First-principles data

Task: estimate the MACE-MPA-0 (machine-learned potential) result for MgZnAl4Te8 (F-43m).
Answer: longitudinal wave velocity of the polycrystalline aggregate 3.755 km s⁻¹, polycrystalline shear wave velocity 1.859 km s⁻¹ and elastic-constant Debye temperature TD 202.7 K

Task: estimate the DFT (LDA) result for TaMoS2Se2 (P-6m2).
Answer: N(E) within ~0.2 eV of EF 0.457 states/eV per atom

In experiments on TiRh3 (Pm-3m), the volume is 13.96 Å³/atom (diffraction).
Task: estimate the PET-OMat-S (machine-learned potential) result for L12 TiRh3.
Answer: atomic volume 14.2 Å3/atom

Q: What does WC give for Pb3HfNb2O9 (Cmmm) (-0.5% biaxial strain in the (001) plane)?
A: The computed band gap Eg is 0.00 eV.

Q: What does DFT-PBE give for Ni2AlFe (P4/mmm) (+3% uniaxial strain along [001])?
A: The magnetization M is 0.84 μB/atom.

Q: What does DFT-PBEsol give for In2BAlN4 (P3m1)?
A: The computed band gap Eg is 0.54 eV.

Task: estimate the EAM (force field) result for CoPt3Ni2 (P2/m).
Answer: wavenumber of the lowest-lying optical phonon at the Brillouin zone centre (negative if imaginary) 55.60 cm^-1

Task: estimate the PBE0@PBE result for HgPSe3 (C2/m).
Answer: computed band gap Eg 1.52 eV

When SiC (3C, F-43m) is measured, the smallest direct gap is 6.0 eV (298 K).
Task: estimate the DFT (r2SCAN) result for 33R-SiC (R3m).
Answer: computed minimum vertical band gap 3.573 eV

Q: What does DFT-PBE give for Cd2SeSO8 (Amm2) (-0.8% biaxial strain in the (001) plane)?
A: The lattice constant a is 7.297 Å, the unit-cell edge length b is 5.516 Å, the unit-cell parameter c is 8.599 Å, the ρ is 4.451 g cm⁻³, the average nearest-neighbor distance ⟨dNN⟩ is 1.697 Å and the distance from selenium to the closest atom in its first coordination shell is 1.655 Å.

Q: What does PBE+D3(BJ) give for MgSnO2 (P4mm)?
A: The electron effective mass is 0.50 m₀.

Task: estimate the DFT-PBE result for TiGa2AlP4 (Pm).
Answer: computed band gap Eg 0.00 eV